{"compound": "ordered Ge0.125Si0.875", "space_group": "P-4m2", "method": "HSEsol", "theoretical minimum vertical band gap [eV]": 1.178}
{"compound": "AgCu2Al", "space_group": "I4/mmm", "method": "PBEsol", "bulk elastic modulus [GPa]": 139}
{"compound": "Al2WO6", "space_group": "P-31m", "method": "LDA", "harmonic mean of the directional hole effective masses [m0]": 0.824}
{"compound": "GaBAs2", "space_group": "P3m1", "system": "-1.2% isotropic strain within the (0001) plane", "method": "SCAN", "atomic volume [Å³ per atom]": 18}
{"compound": "Zr2PdAl3", "space_group": "R-3m", "method": "PBEsol", "remark": "doubtful", "product of resistivity and electron mean free path in the ab plane [10⁻¹⁶ Ω m²]": 19.57}
{"compound": "TaCu2", "space_group": "I4/mmm", "method": "PBEsol", "aggregate shear-wave velocity VS [km s⁻¹]": 2.030, "ΘD (elastic) [K]": 286.2}
{"compound": "LiMgInO3", "space_group": "Imm2", "method": "HSE06", "lattice parameter a [angstrom]": 3.097, "lattice parameter b [angstrom]": 4.252, "cell length c [angstrom]": 9.293, "density [g cm⁻³]": 5.265, "average nearest-neighbour interatomic distance [angstrom]": 2.122, "average distance d_avg from In to the 6 nearest atoms [angstrom]": 2.168}
{"compound": "Rb3AgI4", "space_group": "Cmmm", "method": "HSE06", "theoretical bandgap energy [eV]": 3.6}
{"compound": "half-Heusler NaMgP", "space_group": "F-43m", "method": "r2SCAN", "atomic volume [Å³ per atom]": 21}
{"compound": "CMo2", "space_group": "P-3m1", "system": "+1.5% biaxial strain in the (10-10) plane", "method": "HSE06", "theoretical bandgap energy [eV]": 0.0, "observed": "unstrained CMo2 (hexagonal, L'3 type, P63/mmc): band gap = 0 eV (a metal, no gap)"}
{"compound": "CoNiAg4", "space_group": "P4/mmm", "method": "HSE06", "remark": "doubtful; without LO-TO splitting", "highest phonon wavenumber at q = 0 (without LO–TO splitting) [cm-1]": 187}
{"compound": "hexagonal perovskite cesium magnesium trichloride", "method": "r2SCAN", "atomic volume [Å³ per atom]": 28}
{"compound": "BeZnTe2", "space_group": "Pmn21", "method": "vdW-DF2", "formation energy from the elements [eV/atom]": -0.4}
{"compound": "full-Heusler HfPd2Sn", "system": "at the lattice parameters of TiPd2Sn", "method": "HSE06", "theoretical bandgap energy [eV]": 0.0}
{"compound": "Hf4N", "space_group": "Pm-3m", "system": "-1.5% [001] uniaxial strain", "method": "r2SCAN", "atomic volume [Å³ per atom]": 18}
{"compound": "CdP2", "space_group": "Pna21", "system": "-1.5% uniaxial strain along [010]", "method": "PBEsol+D3(BJ)", "atomic volume [Å³ per atom]": 22, "observed": "unstrained CdP2 (Pna21): volume = 23.07 Å³/atom (diffraction)"}
{"compound": "NbMo4Pt2Rh", "space_group": "P-4m2", "method": "PBEsol", "lowest zone-center optical phonon frequency (negative if imaginary) [cm-1]": 62.56}
{"compound": "Hf4N4At3Br", "space_group": "Fmm2", "method": "HSE06+D3(BJ)", "electron band mass [m0]": 0.42}
{"compound": "KSnFI2", "space_group": "P21/m", "system": "(001) biaxial strain, ε∥ = +3%, ε⊥ = 0", "method": "SevenNet-l3i5+D3(BJ) (machine-learned potential)", "remark": "doubtful: it relaxed to a cell whose proportions differ from the given one's by over 8%", "strain-induced change in total energy [meV/atom]": 6.565, "mean biaxial stress (tension positive) [GPa]": 1.008}
{"compound": "Cd2Zn3S2Se3", "space_group": "Imm2", "system": "+1% isotropic strain within the (001) plane", "method": "PBEsol", "theoretical bandgap energy [eV]": 0.9}
{"compound": "GeO2 (germanium oxide)", "space_group": "Ama2", "method": "PBEsol", "remark": "without LO-TO splitting", "highest phonon wavenumber at q = 0 (without LO–TO splitting) [cm-1]": 916, "observed": "GeO2 (rutile-type, P42/mnm): highest zone-centre phonon = 873 cm⁻¹ (300 K, micro-Raman spectroscopy)"}
{"compound": "ZnIn2S2Se2", "space_group": "P1", "system": "under 2 GPa pressure", "method": "PET-OMat-S+D3(BJ) (machine-learned potential)", "lowest zone-center optical phonon frequency (negative if imaginary) [cm-1]": 71.01}
{"compound": "PbTiO3", "space_group": "P21/m", "method": "r2SCAN", "ε(0)": 26, "observed": "PbTiO3 (perovskite, P4mm): static permittivity = 200 (approximate value)"}
{"compound": "TaIrRhNi", "space_group": "Pmmm", "method": "PBEsol", "intrinsic resistivity at 300 K [micro-ohm cm]": 20}